Simulation summary

With DFT-PBEsol, we obtain for layered hexagonal (held flat) AlN with compensating vacancies on 4.17% of the cation sites and compensating vacancies on 4.17% of the N sites (no applied stress or strain, modeled with an Al46N46 cell) a lattice constant a of 3.309 Å and a cell length c of 4.149 Å. Calculations on Y2RhSi3 in P63/mmc with DFT-r2SCAN yield an a of 8.137 Å and a cell length c of 7.968 Å. Experiment gives it a = 8.086, c = 7.829 Å. Calculations on RP-phase Sr3Sn2O7 (unstressed polar Cmc2₁ phase, ideal Ruddlesden-Popper axes with a ≤ b) with DFT-PBEsol yield an a of 4.062 Å, a lattice parameter b of 4.062 Å, a unit-cell dimension c of 20.589 Å and a volume per formula unit of 169.82 Å³. With DFT-r2SCAN, we obtain for LuNiPb in P-62m an a of 7.418 Å and a cell length c of 3.737 Å.